SCAN run on CsK3 (P4/mmm) (remark: doubtful: it includes the strain energy of another functional's geometry) finished: energy of formation = 0.02 eV/atom
PBE+D4 run on rock salt InN(110) surface (Fm3̄m), t_film = 21.4 Å finished: work function = 4.45 eV
rev-vdW-DF2 run on As₂Ni, thin (001)-oriented layer, thickness of about 9 Å, with substitution of the outermost Ni by Pd finished: density of states within about 0.2 eV of the Fermi level = 0.501 states/eV per atom
PBE+D3(BJ) run on MoSe₃Y (P3m1) finished: lattice constant a = 3.940 Å, lattice constant c = 9.514 Å, density = 5.474 g/cm³, mean distance to the nearest neighbour = 2.552 Å, mean spacing of the layers = 9.514 Å
PBE run on Al₂AsGa₂N₃ (P3m1), neutral gallium-on-aluminum antisite defect (Ga_Al) (4-fold site), simulation box of 32 atoms finished: mean outward shift of the defect site's first shell of neighbours = 0.058 Å, largest shift of a host atom = 0.139 Å
HSE06@PBE run on HfO₆Si₂ (C2) finished: calculated band gap = 6.87 eV
BLYP run on LuS (P6₃/mmc) (remark: doubtful: it includes the strain energy of another functional's geometry) finished: energy of formation = -1.71 eV/atom; vs experiment: LuS (Fm-3m): formation enthalpy -416.6 kJ/mol (powder, 298 K, Knudsen effusion mass spectrometry with Gibbs-Duhem integration)
PBEsol+U run on N₃OV₄ (Pm3̄m) finished: density of states within about 0.4 eV of the Fermi level = 0.855 states/eV per atom, highest zone-centre vibration of the computed cell = 558.3 cm⁻¹, energy of mixing from VO and VN in the Fm-3m structure = -2.741 meV/atom
PBEsol run on Ga₄MgO₈Zn (F4̄3m) finished: lattice constant a = 8.358 Å
MACE-MPA-0 (machine-learned potential) run on cubic SrTiO3 (Pm-3m), neutral Ti vacancy, 40-atom cell, from the pure elements finished: defect formation energy = 14.62 eV
r2SCAN run on rock salt BaS, neutral missing sulfur atom (v_S), simulation box of 32 atoms (remark: doubtful: the moment doesn't fit the electron count, so bands are partly filled on this k-mesh) finished: net spin moment of the cell = 0.756 μB, largest spin moment on one atom = 0.011 μB
PBEsol run on SrScSi4 (I-4m2), (100) surface, 4.2 Å film finished: calculated band gap = 0.00 eV
PBEsol run on Ge₂Si₃Sn(112̄0) surface (P3m1), slab thickness 4.0 Å, H-passivated finished: surface energy relative to the bulk and H2 molecules = 0.222 J/m²
PBE+D3 run on Al₅As₄P(112̄0) surface (R3m), t_film = 4.0 Å (remark: doubtful: it includes the strain energy of another functional's geometry) finished: surface energy = 0.79 J/m2
PET-MAD-S 1.6 (machine-learned potential) run on chi-phase Re₂₄Ti₅, neutral missing titanium atom (v_Ti) (next to 15 Re and 1 Ti), 29-atom simulation cell, Re-rich chemical potentials finished: defect formation energy = 3.14 eV
LDA run on CuInTe2 (I-42d), (110) surface, 8.7 Å film finished: calculated band gap = 0.80 eV; vs experiment: bulk CuInTe2 (chalcopyrite, I-42d): band gap 0.95 eV (298 K)
PBE+D3(BJ) run on As₂S₃ (P1̄), nanosheet, N = 2 layers finished: cleavage energy = 0.35 J/m2
WC run on GaAl2Sb3 (P3m1), (11-20) surface, 4.3 Å film finished: ionization energy = 4.95 eV
revPBE run on Cu₄Pt(101̄1) surface (R3̄m), t_film = 4.5 Å (remark: doubtful: it includes the strain energy of another functional's geometry) finished: surface energy = 1.73 J/m2
PBEsol run on Ga₅InPSb₅ (Pmm2), silicon on the gallium site (Si_Ga) (site 1 of 5), dopant: Si, 20% finished: lattice constant a = 4.258 Å, lattice constant b = 4.441 Å, lattice constant c = 17.47 Å, mean distance from the doped site to its 4 nearest neighbours = 2.484 Å, change in volume per atom = -1.552 %
PBEsol run on CdZnGa4O8 (F-43m), neutral Zn-on-Ga antisite, 28-atom cell finished: calculated widest gap near the Fermi level = 1.557 eV, calculated gap between filled and empty levels = 0.000 eV
PBEsol run on AlInN₆Y₄ (P3m1), neutral indium-on-yttrium antisite defect (In_Y) (site 4 of 4), simulation box of 36 atoms finished: mean outward shift of the defect site's first shell of neighbours = -0.020 Å, largest shift of a host atom = 0.163 Å
LDA run on Ge₂HfPt(100) surface (Pmn2₁), t_film = 7.7 Å finished: density of states within about 0.2 eV of the Fermi level = 0.679 states/eV per atom
PBEsol run on B1 PbS, neutral sulfur-on-lead antisite defect (S_Pb), simulation box of 32 atoms finished: largest spin moment on one atom = 0.511 μB